DFT results

cubic ZnTe, under +1.5% shear between [110] and [001] / HSE / theoretical band gap: 2.2 eV; vs experiment: unstrained ZnTe (F-43m): band gap = 2.26 eV (bulk)
tetragonal TiCu4Al3 (I4/mmm, #139) / HSE (remark: doubtful: it relaxed to a cell whose proportions differ from the given one's by over 8%) / theoretical band gap: 0.0 eV
hexagonal Cu3Sn (P6_3/mmc, #194), +1% biaxial strain parallel to (0001) / HSE / cell volume per atom: 15 A^3/atom; vs experiment: unstrained Cu3Sn (Cmcm): volume = 14.27 Å³/atom (293 K, diffraction)
rhombohedral ordered Sn0.125Ge0.25Si0.625 (R3m, #160) / r²SCAN / heat of formation: 0.1 eV/atom
Rh3Al (I4/mmm), on the lattice of Ag3Al / GGA-PBEsol / average DOS within approximately ±0.2 eV of the Fermi level: 1.253 states/eV per atom / mean magnitude of the group velocity on the Fermi surface: 1.839 10⁵ m/s / direction-averaged Drude plasma frequency: 2.504 eV / Drude ħω_p (ab-plane component): 2.606 eV / Drude plasma frequency for light polarized along c: 2.287 eV / (ρλ)_avg over directions: 16.72 10⁻¹⁶ Ω m²
orthorhombic AuAs (Cmcm, #63), cell parameters taken from AuSb / r2SCAN+D4 / theoretical band gap: 0.0 eV
tetragonal ordered Cd0.6Zn0.4Te (I-4m2, #119) / PBE0 / theoretical direct band gap: 2.274 eV; vs experiment: Cd0.6Zn0.4Te (alloy, F-43m): band gap = 1.84 eV (film, 4.5 K, exciton photoluminescence plus binding energy)
hexagonal Li7Sb (P-6m2, #187) / GGA-PBEsol / theoretical band gap: 0.0 eV